Compound & Symmetry & System & Functional & Remark & Result & measured \\
\hline
Mn3Ni9Ga4 & P4/mmm & - & PBE & - & volume 12.0 Å³/atom & - \\
NaBiTi2O6 & R3 & at 4 GPa & PBE & doubtful: it includes the strain energy of another functional's geometry & enthalpy relative to the P4mm structure -16.62 meV/atom & - \\
NbVN$_{2}$ & P3m1, no. 156 & ε = +2% along [1$\bar{1}$00], all other strain components zero & vdW-DF-cx & - & calculated band gap 0.00 eV & - \\
ScInN$_{2}$ & I4$_{1}$/amd, no. 141 & - & PET-MAD-S 1.6+D3(BJ) (machine-learned potential) & - & shear modulus (Hill average) 123.7 GPa; Young's modulus (Hill average) 307.8 GPa; energy relative to the R-3m structure 22.66 meV/atom; Poisson's ratio (Hill average) 0.244; longitudinal speed of sound in a polycrystal 7.438 km/s; transverse speed of sound in a polycrystal 4.329 km/s & - \\
ScGaAl$_{6}$N$_{8}$ & C2/m, no. 12 & - & MACE-MPA-0 (machine-learned potential) & without LO-TO splitting & highest zone-center phonon 767 cm-1 & - \\
NaLaZr$_{2}$O$_{6}$ & Imm2, no. 44 & uniaxially strained by -1% along [010] & PBEsol & - & longest distance from Zr to its first shell of neighbours 2.109 Å; mean transverse strain 0.204 % & - \\
K$_{6}$RhCrF$_{12}$ & R$\bar{3}$m, no. 166 & - & LDA & - & largest spin moment on one atom 2.691 μB & - \\
Pt & Fm-3m & - & PBEsol & - & elastic constant C44 80.26 GPa; Poisson's ratio (Hill average) 0.392; longitudinal speed of sound in a polycrystal 4.201 km/s; transverse speed of sound in a polycrystal 1.771 km/s; elastic Debye temperature 241.7 K & C44 77 GPa (extrapolated to 0 K), Poisson's ratio 0.39, longitudinal speed of sound 3.96 km/s (298 K), transverse speed of sound 1.67 km/s (polycrystal, 293 K), Debye temperature 240 K (low-temperature value) \\
Ta4CN & P312 & -1.6% biaxial strain in the (11-20) plane & PBEsol & - & lattice constant a 5.270 Å; lattice constant c 9.667 Å; density 15.83 g/cm³; mean distance to the nearest neighbour 2.134 Å; shortest distance from Ta to its first shell of neighbours 2.132 Å; longest distance from Ta to its first shell of neighbours 2.173 Å & - \\
Pb2HfTiO6 & P4/mmm & - & SevenNet-l3i5 (machine-learned potential) & - & shear modulus (Hill average) 83.65 GPa; Young's modulus (Hill average) 215.4 GPa; elastic constant C11 281.5 GPa; elastic constant C12 126.9 GPa; elastic constant C13 102.7 GPa; elastic constant C33 295.2 GPa & - \\
ScTiInC & P$\bar{6}$m2, no. 187 & applied [0001]–[11$\bar{2}$0] shear of +5.4% & LAK & - & density of states within about 0.2 eV of the Fermi level 0.526 states/eV per atom & - \\
Nb$_{5}$MoC$_{3}$N$_{3}$ & P3m1, no. 156 & - & r2SCAN & - & lattice constant a 3.013 Å; lattice constant c 16.50 Å; density 8.174 g/cm³; mean distance to the nearest neighbour 2.186 Å & - \\
MgScYO$_{4}$ & Aem2, no. 39 & pressurized to 3 GPa & HSE06 & - & calculated band gap 5.30 eV & - \\
HfSi$_{2}$O$_{6}$ & C222, no. 21 & - & PBEsol & - & electron effective mass 0.58 m_e & - \\
SnSiO$_{4}$ & P2$_{1}$, no. 4 & (010) plane strained biaxially by -0.5% & rigid-ion Morse (force field) & doubtful: it relaxed to a cell whose proportions differ from the given one's by over 8% & volume 14.4 Å³/atom & - \\
GeVCSn & Pmm2, no. 25 & - & PBE & - & volume 19.1 Å³/atom & - \\
NaCl-type aluminium arsenide & - & - & PBE+D3(BJ) & without LO-TO splitting & highest zone-center phonon 202 cm-1 & AlAs (zinc blende, F-43m): highest zone-centre phonon 363 cm⁻¹ (Raman) \\
La$_{3}$Rh$_{2}$ & R$\bar{3}$, no. 148 & - & r2SCAN & - & volume 26.5 Å³/atom & - \\
SnGeSi6 & R3m & - & PET-MAD-S 1.6 (machine-learned potential) & - & volume 22.1 Å³/atom & - \\
BaIn$_{2}$ & P4/nmm, no. 129 & - & PBE+D3 & doubtful & elastic constant C44 10.81 GPa; Poisson's ratio (Hill average) 0.263; longitudinal speed of sound in a polycrystal 2.909 km/s; transverse speed of sound in a polycrystal 1.649 km/s; elastic Debye temperature 168.3 K & - \\
Si3C2Ge & Cm & at 6 GPa & PBEsol & - & density of states within about 0.4 eV of the Fermi level 0.180 states/eV per atom & - \\
TaCo$_{2}$Ni & Pmm2, no. 25 & - & RPBE & doubtful: it includes the strain energy of another functional's geometry & formation energy -0.07 eV/atom & - \\
Ag$_{5}$CdSn$_{2}$ & Pmm2, no. 25 & uniaxially strained by -1% along [100] & PBEsol & - & lattice constant a 4.695 Å; lattice constant b 6.108 Å; lattice constant c 5.229 Å; density 9.845 g/cm³; mean distance to the nearest neighbour 2.915 Å; shortest distance from Cd to its first shell of neighbours 2.924 Å & - \\
titanium orthosilicate & F$\bar{4}$3m, no. 216 & - & PBEsol & doubtful & lowest optical phonon at the zone centre (negative if imaginary) 18.77 cm⁻¹ & - \\